{"compound": "niobia", "space_group": "Pmmn", "system": "+2.25% biaxial strain in the (010) plane", "method": "r²SCAN", "cell parameter a [angstrom]": 3.907, "b [angstrom]": 12.70, "lattice parameter c [angstrom]": 4.058, "mass per unit volume [g/cm³]": 4.383, "avg. NN distance rNN [angstrom]": 1.859, "shortest O–X distance (X in the first shell) [angstrom]": 1.766, "experimental value": "unstrained Nb2O5 (phase not stated): density 4.47 g/cm³"}
{"compound": "CaCdIn10", "space_group": "P6/mmm", "method": "DFT-LDA", "remark": "doubtful", "D(E) averaged from about 0.4 eV below to about 0.4 eV above EF [states/eV per atom]": 0.415}
{"compound": "FeSbI", "space_group": "Pmn2_1", "method": "HSE", "computed energy gap [eV]": 1.0}
{"compound": "MoNbO5", "space_group": "Amm2", "system": "-0.75% biaxial strain in the (001) plane", "method": "GGA-PBEsol", "largest Nb–ligand distance in the first coordination shell [angstrom]": 2.008, "relative change in the (001) interplanar spacing [%]": 0.979}
{"compound": "ordered Ba0.5Sr0.5HfO3", "space_group": "P4/mmm", "system": "-1.5% biaxial strain in the (001) plane, other dimensions held", "method": "GGA-PBEsol", "avg. NN distance rNN [angstrom]": 2.211, "shortest Sr–X distance (X in the first shell) [angstrom]": 2.880, "largest Sr–ligand distance in the first coordination shell [angstrom]": 2.882}
{"compound": "ordered W0.5Mo0.5SeTe", "space_group": "P3m1", "method": "HSE", "computed energy gap [eV]": 0.9}
{"compound": "ordered CdS0.25Se0.5Te0.25", "space_group": "Pm", "system": "-1.5% uniaxial strain along [010]", "method": "PET-MAD-S 1.6 (machine-learned potential)", "volume per atom [Å³/atom]": 29}
{"compound": "Fe6PtAu", "space_group": "P4/mmm", "method": "EAM (force field)", "compression modulus [GPa]": 145}
{"compound": "Ni3ZnO4", "space_group": "R-3m", "system": "+2% biaxial strain in the (0001) plane", "method": "PET-OMat-S (machine-learned potential)", "volume per atom [Å³/atom]": 10}
{"compound": "rhombohedral germanium(II) selenide", "space_group": "R3m", "system": "+2% biaxial strain in the (0001) plane, other dimensions held", "method": "GGA-PBE", "strain-induced change in total energy [meV per atom]": 6.699, "mean in-plane stress σ∥ (positive = tensile) [GPa]": 2.217}
{"compound": "nickel", "method": "GGA-PBE", "c12 [GPa]": 158.1, "c44 [GPa]": 129.5, "highest spin magnetic moment among all atomic sites [μB]": 0.628, "experimental value": "C12 147.3 GPa (cubic, single crystal, 298 K), C44 124.2 GPa (single crystal, 300 K), ordered moment 0.6 μB (for Ni, reduced to saturation at 0 K)"}
{"compound": "germanium(II) sulfide", "system": "2D form, -0.75% biaxial strain in its plane", "method": "RPBE", "ionization energy [eV]": 5.0}
{"compound": "VMn2BiO7", "space_group": "Cm", "system": "+2% biaxial strain in the (001) plane, other dimensions held", "method": "GGA-PBE", "avg. NN distance rNN [angstrom]": 1.871, "shortest Mn–X distance (X in the first shell) [angstrom]": 1.913, "largest Mn–ligand distance in the first coordination shell [angstrom]": 2.172}
{"compound": "ordered In0.375Ga0.625Se", "system": "2D form", "method": "r²SCAN+D3(BJ)", "computed direct band gap [eV]": 2.445}
{"compound": "Ni3FeSi4", "space_group": "R3", "method": "GGA-PBEsol", "volume per atom [Å³/atom]": 11}
{"compound": "TaW4Si7", "space_group": "Amm2", "system": "at 4 GPa", "method": "PET-MAD-S 1.6 (machine-learned potential)", "volume per atom [Å³/atom]": 14}
{"compound": "perovskite barium metastannate", "method": "GGA-PBE", "volume per atom [Å³/atom]": 15, "experimental value": "volume 13.87 Å³/atom (diffraction)"}
{"compound": "CuAu-type BiLi", "system": "at 1 GPa", "method": "GGA-PBEsol", "remark": "doubtful", "D(E) averaged from about 0.2 eV below to about 0.2 eV above EF [states/eV per atom]": 0.314}
{"compound": "InCu2ScO4", "space_group": "P-3m1", "system": "+3% biaxial strain in the (0001) plane, other dimensions held", "method": "HSE", "computed direct band gap [eV]": 2.787}
{"compound": "ordered Mg0.25Zn0.75O", "space_group": "P4/mmm", "method": "rev-vdW-DF2", "computed direct band gap [eV]": 2.640, "experimental value": "Mg0.25Zn0.75O (alloy, P63mc): band gap 3.83 eV (film, optical absorption)"}
{"compound": "TiSi4C5", "space_group": "I-4m2", "method": "GFN1-xTB (tight binding)", "softest optical mode frequency at q = 0 (negative if unstable) [1/cm]": 137.0}
{"compound": "ordered Ba0.5Ca0.5Pd2P2", "space_group": "I4/mmm", "method": "GGA-PBEsol", "volume per atom [Å³/atom]": 18}
{"compound": "HfBi2NiO6", "space_group": "R3", "method": "PBE+U", "magnetic moment per atom [Bohr magnetons per atom]": 0.2}
{"compound": "tetragonal Ruddlesden-Popper Hf2Sr3O7", "space_group": "I4/mmm", "method": "r²SCAN+D3(BJ)-ATM+SOC", "computed direct band gap [eV]": 4.344}
{"compound": "anatase titanium(IV) oxide", "space_group": "I4_1/amd", "system": "+3% biaxial strain in the (100) plane", "method": "GGA-PBEsol", "strain-induced change in total energy [meV per atom]": 16.40, "mean in-plane stress σ∥ (positive = tensile) [GPa]": 7.339}
{"compound": "CsKH6SnO6", "space_group": "R3", "method": "MACE-MPA-0 (machine-learned potential)", "volume per atom [Å³/atom]": 13}
{"compound": "MoTiSi4", "space_group": "P2_1/m", "method": "r²SCAN", "formation energy per atom [eV atom⁻¹]": -0.3}
{"compound": "NbWS4", "space_group": "P-6m2", "method": "MACE-MPA-0 (machine-learned potential)", "remark": "doubtful: it includes the strain energy of another functional's geometry", "formation energy per atom [eV atom⁻¹]": -0.9}
{"compound": "Fe2KAs2", "space_group": "I4/mmm", "method": "GGA-PBE", "remark": "doubtful: it includes the strain energy of another functional's geometry", "formation energy per atom [eV atom⁻¹]": -0.2}
{"compound": "Al3Tl3P3SbAs2", "space_group": "P31m", "system": "at 8 GPa", "method": "B3LYP", "computed energy gap [eV]": 1.6}
{"compound": "Ba5OSe4", "space_group": "I4/mmm", "method": "SevenNet-l3i5 (machine-learned potential)", "VRH shear modulus G [GPa]": 18.25, "E_Hill [GPa]": 46.82, "c11 [GPa]": 60.94, "c12 [GPa]": 30.27, "c13 [GPa]": 16.37, "c33 [GPa]": 75.63}
{"compound": "MoNb2N3", "space_group": "Immm", "method": "GGA-PBE", "volume per atom [Å³/atom]": 11}